| formula | symmetry | method | remark | volume [Å³ per atom] | experimental value |
|---|---|---|---|---|---|
| Al3NiTi2 | P63/mmc | MEAM (force field) | - | 15.0 | - |
| GaZn8Ca2Sr | R-3m | PET-OMat-S (machine-learned potential) | - | 19.8 | - |
| CuAl3 | R-3m | PBEsol | - | 14.8 | - |
| Ga4ZnMnO8 | F-43m | r2SCAN | - | 10.6 | - |
| AgPd2Sc2 | P4/mbm | PET-OMAD-S (machine-learned potential) | - | 17.9 | - |
| Ti5Ru | P4/mmm | SevenNet-0 (machine-learned potential) | doubtful: it relaxed to a cell whose proportions differ from the given one's by over 8% | 16.4 | - |
| TiZnLa2O6 | P21/c | r2SCAN | - | 12.4 | volume = 12.33 Å³/atom (diffraction) |
| Sn2Te3 | Pnma | r2SCAN+rVV10 | - | 32.8 | - |
| VCdO3 | Pnma | HSE06 | - | 13.5 | volume = 13.39 Å³/atom (diffraction) |
| ZrHfO | Cmmm | r2SCAN | - | 15.7 | - |
| VZrNb16 | C2/m | SevenNet-l3i5 (machine-learned potential) | - | 18.4 | - |
| NbTaO5 | Cm | HSE06 | - | 17.8 | - |